NaPS$_2$ (C2/c), cell parameters taken from NaAsS$_2$
functional: GGA-PBEsol
remark: without LO-TO splitting
ω$_{max}$(Γ): 459 cm⁻¹

MgTl$_2$SiTe$_4$ (I$\bar{4}$2m)
functional: HSE
atomic volume: 32.4 Å3/atom

Sn$_2$Ge$_3$S$_2$Se$_3$ (R3m), [0001] axis strained uniaxially by -1.5%
functional: GGA-PBEsol
remark: doubtful: it relaxed to a cell whose proportions differ from the given one's by over 8%
E(ε) − E(0): 0.663 meV per atom
tension-positive uniaxial stress: -0.662 GPa

WO3 (Pbcn), -1% uniaxial strain along [100]
functional: GGA-PBEsol
atomic volume: 13.8 Å3/atom
measured: unstrained WO3 (P21/c): volume = 13.22 Å³/atom (diffraction)

Hf$_2$InC (R3m)
functional: GGA-PBEsol
e-ph resistivity at 300 K (I ∥ ab): 8.669 micro-ohm cm
e-ph resistivity at 300 K (I ∥ c): 74.30 micro-ohm cm
λ$_{ep}$: 0.150
electron MFP at 300 K: 19.03 nm
measured: Hf2InC (211 MAX phase, P63/mmc): resistivity = 55 μΩ cm (300 K); Hf2InC (P63/mmc): resistivity = 19 μΩ cm (300 K)

Pb$_5$Ge$_2$Si$_3$ (Imm2), cell parameters taken from Sn$_5$Ge$_2$Si$_3$
functional: HSE
computed band-gap energy: 0.00 eV

Au$_3$In (I4/mmm)
functional: GGA-PBEsol
lowest q = 0 optical phonon frequency ν$_{opt}$ (minus sign if imaginary): 46.04 cm⁻¹

MgSeO$_4$ (I$\bar{4}$)
functional: PET-OMAD-S (machine-learned potential)
Debye temperature (elastic): 236.4 K

KBiSe2 (R3m)
functional: r²SCAN
lowest q = 0 optical phonon frequency ν$_{opt}$ (minus sign if imaginary): 57.22 cm⁻¹
average high-frequency dielectric constant: 8.124
long-wavelength index of refraction (isotropic average): 2.850

In2Ga2N3As (Pmm2)
functional: BEEF-vdW
computed band-gap energy: 0.00 eV

SrCu3S3O (Pm)
functional: HSE
enthalpy of formation: -0.65 eV/atom

Hf$_3$Ru$_2$Ir (P4/mmm)
functional: optB88-vdW
computed band-gap energy: 0.00 eV

CuSn$_2$GaO$_4$ (C2/m), [001] axis strained uniaxially by +1%
functional: GGA-PBEsol
E(ε) − E(0): 0.733 meV per atom
tension-positive uniaxial stress: 1.694 GPa

Ti2As (P4/nmm), on the lattice of Sc2As
functional: r²SCAN
remark: without LO-TO splitting
ω$_{max}$(Γ): 269 cm⁻¹

Ru$_7$Pd (Im$\bar{3}$m)
functional: HSEsol
computed band-gap energy: 0.00 eV

hexagonal LiO, +2% (11$\bar{2}$0) biaxial strain, out-of-plane dimension fixed
functional: HISS
computed band-gap energy: 5.48 eV
measured: unstrained LiO (P63/mmc): optical gap = 3.0 eV (powder, 295 K, UV/Vis diffuse reflectance)

Ta3N5 (Cmcm), +0.75% biaxial strain in the (010) plane
functional: r²SCAN
a-axis length: 3.901 Å
lattice constant b: 10.20 Å
unit cell dimension c: 10.38 Å
mass density: 9.863 g/cm³
average distance from each atom to its closest neighbor: 1.997 Å
minimum distance from N to its nearest neighbors: 1.945 Å
measured: Ta3N5 (Cmcm): a = 3.893, b = 10.264, c = 10.264 Å (diffraction, on the paper's own axes); unstrained Ta3N5 (Cmcm): density = 9.85 g/cm³

La$_2$AuAl$_7$ (P4mm)
functional: LDA
atomic volume: 20.2 Å3/atom

TaMoS$_3$Te (P3m1), +2% (0001) biaxial strain, out-of-plane dimension fixed
functional: r2SCAN+SOC
remark: doubtful: a missing or small moment may come from starting with too little spin, or none
density of states within about 0.2 eV of the Fermi energy: 0.481 states/eV per atom
highest spin moment of any atom: 0.025 μ_B

NbRh (P4/mmm), -0.8% isotropic strain within the (100) plane
functional: BEEF-vdW
remark: without LO-TO splitting
ω$_{max}$(Γ): 219 cm⁻¹

Ti3Mn (Immm), at 4.5 GPa
functional: PET-OMAD-S (machine-learned potential)
lowest q = 0 optical phonon frequency ν$_{opt}$ (minus sign if imaginary): 165.1 cm⁻¹

HfSi (Cmcm)
functional: r²SCAN
density of states within about 0.2 eV of the Fermi energy: 0.245 states/eV per atom
⟨v$_F$⟩: 5.536 10⁵ m/s
shear modulus (VRH average): 100.2 GPa
polycrystalline Young's modulus (Hill): 249.6 GPa
ν$_H$: 0.245
longitudinal wave velocity of the polycrystalline aggregate: 5.396 km/s

MgZn$_5$S$_3$Se$_3$ (P3m1)
functional: PBEsol+U
electron band mass: 0.16 m_0

PdAu2In (P4/mmm)
functional: HSE
density of states within about 0.2 eV of the Fermi energy: 0.380 states/eV per atom
⟨v$_F$⟩: 8.082 10⁵ m/s
shear modulus (VRH average): 25.17 GPa
polycrystalline Young's modulus (Hill): 71.15 GPa
second-order elastic constant C$_{11}$: 158.1 GPa
second-order elastic constant C$_{12}$: 135.7 GPa

RbCsCd$_2$As$_2$ (P$\bar{3}$m1), cell parameters taken from RbCsZn$_2$As$_2$
functional: TASK
computed direct band gap: 1.399 eV

Zr4BN3 (Pm-3m)
functional: GGA-PBEsol
atomic volume: 12.3 Å3/atom

Ru$_3$Al$_2$Si (P4/mmm)
functional: LDA+SOC
computed band-gap energy: 0.00 eV

In2AlAs3 (P-3m1)
functional: LDA
remark: doubtful
density of states within about 0.2 eV of the Fermi energy: 0.483 states/eV per atom

HfGeO$_4$ (Cmmm), +3% isotropic strain within the (001) plane
functional: r²SCAN
E(ε) − E(0): 23.37 meV per atom
average in-plane stress (tensile positive): 11.26 GPa

SrCaMg$_2$ (C2/m)
functional: HISS+SOC
atomic volume: 34.9 Å3/atom

BaZnOSe (P6$_3$mc), cell parameters taken from BaZnOS
functional: GGA-PBEsol
remark: without LO-TO splitting
ω$_{max}$(Γ): 606 cm⁻¹

Ga7As6Sb (R3m)
functional: PET-OMAD-S+D3(BJ) (machine-learned potential)
shear modulus (VRH average): 36.14 GPa
polycrystalline Young's modulus (Hill): 91.87 GPa
second-order elastic constant C$_{11}$: 121.5 GPa
second-order elastic constant C$_{12}$: 41.94 GPa
second-order elastic constant C$_{13}$: 35.41 GPa
second-order elastic constant C$_{33}$: 133.5 GPa